With PET-OMat-S (machine-learned potential), we obtain for TaMoAu (space group No. 65) a formation energy per atom of -0.04 eV/atom.
With HSE06, we obtain for ordered Mg0.25Cd0.75S (space group No. 156) a volume of 24.8 A^3/atom.
With LDA (VWN), we obtain for anti-NiAs-type NbN (-0.8% uniaxial deformation along [0001]) a calculated energy band gap of 0.00 eV. Experimentally, unstrained NbN (Fm-3m) has a band gap of 0 eV (a metal, no gap).
With PET-OMAD-S (machine-learned potential), we obtain for MoPbO4 (space group No. 198) a volume of 16.5 A^3/atom. When MoPbO4 (I41/a) is measured, the volume is 14.88 Å³/atom (diffraction).
Calculations on Pt5Ge (space group No. 12) with MACE-MPA-0 (machine-learned potential) yield a frequency of the lowest Γ-point optical mode (negative values denote imaginary frequencies) of 55.57 cm-1.
With PBEsol, we obtain for SrGaB2S2O4 (space group P-1) (remark: doubtful: the cell and its end members may not have kept one structure) a ΔH_mix relative to SrGaB2O6 (R-3) and SrGaB2S6 (R-3) of -83.09 meV atom⁻¹.
Calculations on ordered In0.5Al0.5P (space group No. 122) ((001) biaxial strain, ε = -1.5%) with GFN1-xTB (tight binding) yield an E_strained − E_unstrained of 3.194 meV atom⁻¹ and a half-trace of the in-plane stress tensor (compression negative) of -1.461 GPa.
With PET-OMat-S (machine-learned potential), we obtain for BaMg2O3 (space group No. 71) ((100) biaxial strain, ε = +0.8%) a lattice thermal conductivity at room temperature, averaged over x, y and z of 7.278 W/m-K and an average κ_L at room temperature (isotopically pure) of 7.388 W/m-K.
With r2SCAN, we obtain for SrCO3 (space group No. 160) (-0.75% uniaxial deformation along [0001]) (remark: without LO-TO splitting) a highest-frequency Γ mode without LO–TO splitting of 1436 cm-1. As measured, unstrained SrCO3 (Pnma) has a highest zone-centre phonon of 1546 cm⁻¹ (298 K, Raman spectroscopy).
Calculations on HfZrSe2Te2 (space group P-3m1) (+1% biaxial strain in the (0001) plane) with r2SCAN+D3(BJ) (remark: without LO-TO splitting) yield a highest-frequency Γ mode without LO–TO splitting of 230 cm-1.
Calculations on ordered Ta0.5Nb0.5Mo (space group No. 123) with PBEsol yield a Debye temperature (elastic) of 360.2 K.
Calculations on KSrHgP (space group F-43m) with PET-MAD-S 1.6 (machine-learned potential) yield a compression modulus of 33 GPa.
Calculations on ordered In0.75Ga0.25As0.5P0.5 (space group No. 25) with PBEsol yield a volume of 25.3 A^3/atom.
With HISS, we obtain for VNi6Bi (space group No. 123) ((001) biaxial strain, ε = -3%) a calculated energy band gap of 0.00 eV.
Calculations on W2RuPt (space group No. 139) with SevenNet-l3i5 (machine-learned potential) yield a compression modulus of 305 GPa.
Calculations on Ti3W5 (space group No. 229) with PET-OMAD-S (machine-learned potential) yield a longitudinal wave speed c_L in a polycrystal of 4.370 km s⁻¹, an aggregate shear-wave velocity V_S of 1.815 km s⁻¹ and a Debye temperature (elastic) of 245.1 K.
With r2SCAN, we obtain for zinc-blende BP (space group F-43m) (-3% biaxial strain in the (110) plane, other dimensions held) an average nearest-neighbor distance of 1.911 Å, a min. P–1NN distance of 1.911 Å and a first-shell P bond distance (max.) of 1.935 Å.
With r2SCAN, we obtain for HfVF6 (space group No. 225) a frequency of the lowest Γ-point optical mode (negative values denote imaginary frequencies) of -32.65 cm-1.
Calculations on TiVN (space group No. 129) with HSE06 yield a N(E) within ~0.2 eV of E_F of 0.316 states/eV per atom, a Hill-averaged shear modulus G_H of 148.4 GPa, a modulus of elasticity (Hill average) of 373.0 GPa, a C11 of 428.1 GPa, a C12 of 170.2 GPa and a C13 of 154.7 GPa.
With HSE06, we obtain for rock salt GaN ((111) biaxial strain, ε = -2%) a calculated direct band gap of 4.563 eV, an E_strained − E_unstrained of 15.33 meV atom⁻¹ and a half-trace of the in-plane stress tensor (compression negative) of -13.67 GPa. In the lab, unstrained GaN (P63mc) shows a band gap of 3.39 eV (300 K).
With HSE06, we obtain for MnTe2 (space group No. 164) (remark: doubtful: it includes the strain energy of another functional's geometry) a formation energy per atom of -0.34 eV/atom. Experimentally, MnTe2 (Pa-3) has a formation enthalpy of -125.6 kJ/mol.
With SCAN+rVV10, we obtain for SnGeO4 (space group I-4m2) (+2% biaxial strain in the (001) plane, other dimensions held) an E_strained − E_unstrained of 9.808 meV atom⁻¹ and a half-trace of the in-plane stress tensor (compression negative) of 7.414 GPa.
With HSE06+D3(BJ), we obtain for 1T-TiS2 (space group P-3m1) (-1% uniaxial strain along [11-20]) (remark: doubtful) a calculated direct band gap of 0.966 eV.
Calculations on orthorhombic-II ZrO2 with HSE06+BSE yield a 589 nm refractive index with excitonic contributions included of 2.474. When ZrO2 (phase not stated) is measured, the refractive index is 2.2 (mean index).
With HSE06, we obtain for AgGaSe2 (space group R-3m) a formation energy per atom of -0.37 eV/atom. Experiment gives AgGaSe2 (I-42d) a formation enthalpy of -239.4 kJ/mol (298 K, EMF).
With r2SCAN+rVV10, we obtain for InBr2Cl (space group No. 1) an a-axis length of 6.572 Å, a unit cell dimension b of 6.634 Å, a c-axis length of 7.295 Å, a theoretical density of 4.371 g/cm³ and an average nearest-neighbor distance of 2.612 Å.
Calculations on Hf2PdIn (space group No. 123) with HISS yield a volume of 19.7 A^3/atom.
With PET-OMat-S (machine-learned potential), we obtain for Na2MnSnS4 (space group I-4) (+2% biaxial strain in the (001) plane) a highest phonon frequency at q = 0 for the cell used in the calculation of 343.2 cm-1, an E_strained − E_unstrained of 1.498 meV atom⁻¹ and a half-trace of the in-plane stress tensor (compression negative) of 0.462 GPa.
With LDA, we obtain for Ni2Ga2Sn (space group No. 164) ((0001) biaxial strain, ε = -3%) a calculated energy band gap of 0.00 eV.
With MACE-MPA-0 (machine-learned potential), we obtain for Cs2AuAs (space group No. 63) (remark: doubtful: it relaxed to a cell whose proportions differ from the given one's by over 8%; without LO-TO splitting) a highest-frequency Γ mode without LO–TO splitting of 194 cm-1.
Calculations on Li2AlRhO4 (space group P2/m) with PBEsol (remark: doubtful) yield a harmonic average of the effective mass of holes over crystal directions of 2.139 mₑ.
With r2SCAN+D3(BJ), we obtain for WMo2S4Te2 (space group No. 8) (+1% uniaxial deformation along [010]) an E_strained − E_unstrained of 1.122 meV atom⁻¹ and a stress along the uniaxial loading direction (positive for tension) of 1.732 GPa.